First-principles data

- CrCu<sub>3</sub>Te<sub>4</sub> in P-43m: MACE-MPA-0 (machine-learned potential) compression modulus 24 GPa
- Hf<sub>5</sub>Zn in P-62m: PBEsol compression modulus 110 GPa
- RuAu<sub>3</sub> in P-6m2: PBEsol compression modulus 196 GPa
- Al3InGa2As2P4 in C2: GFN1-xTB (tight binding) compression modulus 68 GPa
- K<sub>2</sub>IBr<sub>3</sub> in C2/m: PET-OMAD-S (machine-learned potential) compression modulus 9 GPa
- ZrV<sub>2</sub>Ru<sub>3</sub> in P4/mmm: PBEsol compression modulus 231 GPa
- Zn<sub>6</sub>SnO<sub>8</sub> in Fm-3m: PBEsol compression modulus 152 GPa
- Mo<sub>3</sub>Cu in Pm-3n: HSE06 compression modulus 253 GPa
- In3BN4 in P-43m: GFN1-xTB (tight binding) compression modulus 108 GPa
- NaLuTe<sub>2</sub> in P-3m1: BEEF-vdW compression modulus 31 GPa
- NaLaHfSnO<sub>6</sub> in R3: r2SCAN compression modulus 159 GPa
- Ti<sub>2</sub>Pd<sub>2</sub>NiCuZn<sub>2</sub> in P-4m2: PET-OMat-S (machine-learned potential) compression modulus 142 GPa
- AgLa<sub>2</sub>Y in P4/mmm: PBEsol compression modulus 41 GPa
- LaNiB2 in Amm2: r2SCAN compression modulus 118 GPa
- YTeF in Cmcm: PET-MAD-S 1.6 (machine-learned potential) compression modulus 48 GPa
- CoRh<sub>2</sub>Zn in P4/mmm: PBEsol compression modulus 210 GPa
- Au<sub>6</sub>TaNbS<sub>8</sub> in P-4m2: PBEsol compression modulus 42 GPa
- InAl2P2Sb in Cm: PBEsol compression modulus 68 GPa
- La<sub>2</sub>Al<sub>2</sub>S in R-3m: PET-MAD-S 1.6 (machine-learned potential) compression modulus 66 GPa
- NbMo<sub>3</sub>Al<sub>4</sub> in Pm: PBEsol compression modulus 172 GPa
- In<sub>4</sub>Ga<sub>2</sub>AsP<sub>3</sub>Sb<sub>2</sub> in P1: PET-OMAD-S (machine-learned potential) compression modulus 56 GPa
- Ti<sub>2</sub>CuAl<sub>5</sub> in Cmmm: EAM (force field) compression modulus 66 GPa
- ZrNiCuAl in P-6m2: PBEsol compression modulus 151 GPa
- B20 CoSi: r2SCAN compression modulus 244 GPa; vs lab value: bulk modulus 207 GPa
- Zn<sub>2</sub>PSe<sub>4</sub> in I-42m: SevenNet-l3i5 (machine-learned potential) compression modulus 34 GPa
- RbScGeBr<sub>5</sub>Cl in P1: PET-OMat-S (machine-learned potential) compression modulus 12 GPa
- AgIn<sub>2</sub>BiS<sub>2</sub> in I-4m2: MACE-MPA-0 (machine-learned potential) compression modulus 46 GPa
- AuAlS2 in R-3m: MACE-MPA-0 (machine-learned potential) compression modulus 82 GPa
- Ti<sub>2</sub>Pd<sub>2</sub>GeSi in R3m: PET-OMat-S (machine-learned potential) compression modulus 146 GPa
- AgTlS in Pnma: PET-OMAD-S (machine-learned potential) compression modulus 30 GPa
- Al2Ga2Sb3P in Cmm2: PET-OMat-S (machine-learned potential) compression modulus 52 GPa
- WNi<sub>3</sub>Zn<sub>2</sub> in P4/mmm: PBEsol compression modulus 201 GPa